Simulation summary

| formula | space group | system | experimental value | functional | remark | result |
|---|---|---|---|---|---|---|
| Mg₂ZnTe₃ | Cc, monoclinic | - | - | PET-OMat-S (machine-learned potential) | without LO-TO splitting | top zone-centre optical mode 256 cm-1 |
| TiPdAu₂ | Pmmn, orthorhombic | - | - | DFT (LDA) | - | computed energy band gap 0.0 eV |
| Li2O | Pnma | +2.4% biaxial strain in the (001) plane | - | rigid-ion Morse (force field) | - | strain energy Es 3.585 meV per atom; mean in-plane stress (negative in compression) 2.877 GPa |
| ZrAlSe | P4/nmm, tetragonal | - | - | DFT-PBEsol | without LO-TO splitting | top zone-centre optical mode 386 cm-1 |
| BaPdS₂O₆ | C2/c, monoclinic | using the BaPdSe₂O₆ cell parameters | - | DFT-r2SCAN | - | lowest zone-centre optic mode frequency (negative when imaginary) 30.18 cm-1; average high-frequency dielectric constant 3.258; zero-frequency electronic refractive index (directional average) 1.805 |
| BaIrRhO₆ | P312, trigonal | ε = +1% along [0001], all other strain components zero | - | DFT-HSE06 | without LO-TO splitting | top zone-centre optical mode 722 cm-1 |
| BaCu2SiSe2Te2 | C2 | - | - | DSH | - | computed smallest valence-to-conduction band gap at the same k-point 2.665 eV |
| orthorhombic BaSi₂ | - | -1.6% equibiaxial strain in (010) | - | DFT-PBEsol | - | strain energy Es 3.020 meV per atom; mean in-plane stress (negative in compression) -1.126 GPa |
| Ca₂IrZn₆ | P3̄m1, trigonal | - | - | DFT-PBEsol | - | formation energy -0.3 eV atom⁻¹ |
| Cu2Sb-type MnAlGe | P4/nmm, tetragonal | at p = 10 GPa | MnAlGe (P4/nmm) at ambient pressure: ordered moment 1.4 μB (powder, for Mn, neutron diffraction) | DFT (LDA) | - | density of states N(E) averaged over approximately EF ± 0.2 eV 0.597 states/eV per atom; spin polarization around the Fermi energy -34.91 %; maximum local spin moment 1.840 μ_B |
| InGeS₃ | C2/m, monoclinic | (001) biaxial strain, ε∥ = -3%, ε⊥ = 0 | - | HSE06+D3(BJ) | - | computed smallest valence-to-conduction band gap at the same k-point 2.099 eV |
| Ti₂Ru₃IrAl₂ | I4̄m2, tetragonal | - | - | PET-MAD-S 1.6 (machine-learned potential) | - | bulk elastic modulus 199 GPa |
| KAuSe₂ | P4/mbm, tetragonal | - | - | PBEsol+D3(BJ) | doubtful | average high-frequency dielectric constant 8.055; zero-frequency electronic refractive index (directional average) 2.838 |
| Sr₂CaSnTe₃Se | Pm, monoclinic | - | - | DFT-r2SCAN | - | hole eff. mass (directional harmonic avg.) 0.721 m_e; highest Γ-point phonon frequency of the simulation cell 181.5 cm-1; Sr₂CaSnTe₄–Sr₂CaSnSe₄ mixing energy (P2/m endmembers as reference) 12.05 meV per atom |
| NaLaTe₂ | P3̄m1, trigonal | - | - | AM05 | - | electron effective mass m* 0.69 m_e |
| Ti₅V₃ | P4/mmm, tetragonal | - | - | DFT-HSE06 | - | computed energy band gap 0.0 eV |